Within r2SCAN with HSE06 band edges, a magnesium atom occupying a copper lattice site (MgCu) in CuErS$_{2}$ (space group Pnma) (at the chemical potential limit most favorable to the defect) is found to have a formation energy with Fermi level at valence band top (charge +1) of -0.20 eV and a formation energy with Fermi level at valence band top (charge 0) of 2.41 eV.

γ′-trinickel aluminide was studied in DFT (r2SCAN), where its site moments (Ni) equals 0.36 μB and its site moments (Al) equals -0.03 μB. Experiment gives Ni3Al (Pm-3m) an ordered moment of 0.075 μB (cubic Cu3Au type (L1_2), for Ni, magnetisation).